r2SCAN+rVV10 predicts that As replacing Se (site 2 of 2) in MoSeTe (Imm2, No. 44) (site fraction 1/8) has a calculated widest gap near the Fermi level of 0.539 eV and a calculated gap between filled and empty levels of 0.000 eV. HISS gives LiNbO3-type ZnSnO3 (R3c) a calculated widest gap near the Fermi level of 4.498 eV and a calculated gap between filled and empty levels of 4.498 eV. Experimentally, it has a band gap of 3.4 eV. HSE06 gives neutral antisite P on the Ga sublattice (site 4 of 5) in AlGa₅P₅As (P1, No. 1) (24-atom supercell) a calculated widest gap near the Fermi level of 0.598 eV and a calculated gap between filled and empty levels of 0.000 eV. B3LYP predicts that Be replacing Zn in SnZnCu₂S₄ (I-42m, No. 121) (site fraction 1/4) has a calculated widest gap near the Fermi level of 1.498 eV and a calculated gap between filled and empty levels of 1.498 eV. LDA gives Cu2InBSe4 (I-4) a calculated widest gap near the Fermi level of 0.511 eV and a calculated gap between filled and empty levels of 0.511 eV. HSE06 predicts that Al replacing Ge in TiZr₂GeO₈ (I-4, No. 82) (site fraction 1/4) has a calculated widest gap near the Fermi level of 4.402 eV, a calculated gap between filled and empty levels of 0.000 eV, a net spin moment of the cell of 1 μB and a largest spin moment on one atom of 0.116 μB. LAK gives Al₈PAs₃Sb₄ (C2, No. 5) a calculated widest gap near the Fermi level of 1.780 eV and a calculated gap between filled and empty levels of 1.780 eV. SCAN predicts that Sc replacing Ta (3-fold site) in hexagonal perovskite Ta₄Ba₅O₁₅ (site fraction 1/4) has a calculated widest gap near the Fermi level of 2.151 eV and a calculated gap between filled and empty levels of 0.339 eV. In experiments on undoped Ta4Ba5O15 (P-3m1), the band gap is 4.5 eV (powder, diffuse reflectance).